Calculated properties

Q: What does PBEsol give for wurtzite gallium arsenide (under +5.4% shear between [0001] and [1-100])?
A: The electron effective mass m* is 0.03 m_0.
Measurements on unstrained GaAs (zinc blende, F-43m) find an electron mass of 0.067 m_e (literature value).